Simulation summary

We ran PET-OMat-S (machine-learned potential) on Rh on the Co site (RhCo) in Mn2CoAl (space group P4mm) (1 in 8) and found that its substitution energy is -0.4 eV.

We ran GGA-PBEsol on Sc2IrCo (space group P4/mmm) and found that its density of states within about 0.4 eV of the Fermi level is 0.414 states/eV per atom, its spin polarisation near the Fermi level is 11.81 % and its largest spin moment on one atom is 0.332 μB.

We ran MACE-MPA-0 (machine-learned potential) on neutral antisite Sb on the Lu sublattice in double perovskite Ba₂LuSbO₆ (40-atom supercell, elemental reference states) and found that its formation energy is 7.1 eV.

When O substituting for N in FeRhCo2N (space group P2/m) (1 in 6) is calculated with GGA-PBEsol, the substitution energy is -0.8 eV.

When Cu substituting for Co in Ru5Co (space group P-3m1) (25% Cu) is calculated with WC, the density of states within about 0.4 eV of the Fermi level is 0.894 states/eV per atom, the spin polarisation near the Fermi level is -2.77 % and the largest spin moment on one atom is 1.298 μB.

We ran optB88-vdW on the (100) face of LaPdSb2 (space group P4/nmm) (9.0 Å film) and found that its density of states within about 0.2 eV of the Fermi level is 0.692 states/eV per atom.

We ran PET-OMAD-S (machine-learned potential) on a neutral C interstitial in La5Pb3Se (space group P63/mcm) (36-atom cell, from the pure elements) and found that its formation energy is 0.9 eV.

When Mn3Sb2 (space group R-3m) is calculated with vdW-DF-cx+SOC, the density of states within about 0.2 eV of the Fermi level is 0.636 states/eV per atom, the largest spin moment on one atom is 2.017 μB and the largest orbital moment on one atom, in size is 0.039 μB.

We ran PBEsol+DMFT on the (110) face of V2Fe3Al (space group P4/mmm) (8.0 Å film) and found that its largest lasting moment of a d shell in the paramagnet is 0.321 μB, its largest instantaneous moment of a d shell is 1.916 μB and its mass enhancement of the quasiparticles is 1.400.

We ran LDA on Ge on the Mg site (GeMg) (6-fold site) in Mg3Nb6O11 (space group P-3m1) (1 in 6) (remark: doubtful: it includes the strain energy of another functional's geometry) and found that its substitution energy is 4.5 eV.

When the (10-10) face of TiAl2 (space group P6_3/mmc) (4.4 Å film) is calculated with HSE, the work function is 4.1 eV.

When Zn on the Ag site (ZnAg) (site 1 of 2) in Ag3PSe4 (space group I-42m) (1 in 12) is calculated with GGA-PBEsol, the substitution energy is -0.2 eV.

When a neutral missing Zn atom (VZn) in ordered Zr0.5Ti0.5Zn2 (space group F-43m) (24-atom cell) is calculated with v2-sregTM (remark: doubtful), the net spin moment of the cell is 8.793 μB.

When a neutral As vacancy (next to 4 In) in In5AlN4As2 (space group P3m1) (36-atom cell, from the pure elements) is calculated with PET-OMat-S (machine-learned potential), the formation energy is -1.3 eV.

We ran HSE on the (110) face of ordered Hf0.2Ti0.8C (space group C2/m) (8.8 Å film) (remark: doubtful: it includes the strain energy of another functional's geometry) and found that its surface energy is 3.8 J/m².

We ran HSE on BaRuPtO6 (space group P312) and found that its magnetic moment is 0.2 μB per atom.

We ran GGA-PBEsol on Ag5Al3 (space group C2/m) and found that its calculated band gap is 0.0 eV.

When a neutral C-on-Ge antisite (CGe) (site 4 of 4) in ordered Sn0.5Ge3.5C (space group I-4m2) (50-atom cell) is calculated with r²SCAN, the mean outward shift of the defect site's first shell of neighbours is -0.921 Å and the largest shift of a host atom is 1.304 Å.

We ran GGA-PBEsol on the (001) surface of LaIn3Bi2 (space group C2/c) (9.2 Å film) and found that its work function is 3.8 eV.

When In on the Hg site (InHg) (4-fold site) in Hg2TeBr3 (space group P2_1/c) (6.25% In) is calculated with DD-r2SCANH, the calculated widest gap near the Fermi level is 1.732 eV, the calculated gap between filled and empty levels is 1.227 eV, the net spin moment of the cell is 1 μB and the largest spin moment on one atom is 0.318 μB. In the lab, undoped Hg2TeBr3 (P21/c) shows a band gap of 2.03 eV (optical absorption edge).

When a freestanding sheet of ordered W0.5Mo0.5TeS0.5Se0.5 is calculated with r²SCAN (remark: doubtful), the ionization energy is 5.2 eV.

When a neutral N-on-C antisite (NC) in Cs2FeNiC6N6 (space group Fm-3m) (32-atom cell) is calculated with PBEsol+DMFT, the largest lasting moment of a d shell in the paramagnet is 1.794 μB and the largest instantaneous moment of a d shell is 1.871 μB.

When the (100) surface of Hg3SSe2 (space group Cmc21) (19.2 Å film) is calculated with r²SCAN, the ionization energy is 5.6 eV.

We ran WC on Ag3InTiSe4 (space group P-43m) and found that its electron effective mass is 0.97 electron masses.

We ran PET-MAD-S 1.6 (machine-learned potential) on AgCd2AlSe4 (space group I-42m) and found that its bulk modulus is 51 GPa.

When Y2GaSnGe (space group P2_1/m) is calculated with r²SCAN, the density of states within about 0.4 eV of the Fermi level is 0.468 states/eV per atom.

We ran r²SCAN on CoRuNi4Cu6 (space group Cm) (remark: doubtful: it includes the strain energy of another functional's geometry) and found that its formation energy is 0.1 eV per atom.

We ran HSE on a neutral missing N atom (VN) (next to 1 Al, 2 Ga and 1 In) in InGa3Al2N6 (space group P2) (24-atom cell, from the pure elements) (remark: doubtful: it includes the strain energy of another functional's geometry) and found that its formation energy is 3.6 eV.

When Ti on the As site (TiAs) in a sheet of InAsS3 (1 in 4) is calculated with GGA-PBEsol, the substitution energy is -2.7 eV.

We ran PET-MAD-S 1.6 (machine-learned potential) on Ga2Al10AsP7Sb4 (space group Cm) and found that its shear modulus (Hill average) is 37.38 GPa, its Young's modulus (Hill average) is 94.62 GPa, its highest zone-centre vibration of the computed cell is 447.6 cm⁻¹, its energy of mixing from GaAl5As4Sb2 and GaAl5P4Sb2 in the P3m1 structure is 3.600 meV/atom, its Poisson's ratio (Hill average) is 0.266 and its Vickers hardness (empirical estimate) is 5.644 GPa.

When Li on the Cu site (LiCu) in Ca4Cu (space group P-1) (1 in 6) is calculated with HSE, the substitution energy is 0.3 eV.

When a neutral native Ca interstitial (Ca_i) in Ca3SnSe4 (space group Cmmm) (32-atom cell) is calculated with HSE, the calculated widest gap near the Fermi level is 1.181 eV and the calculated gap between filled and empty levels is 1.181 eV.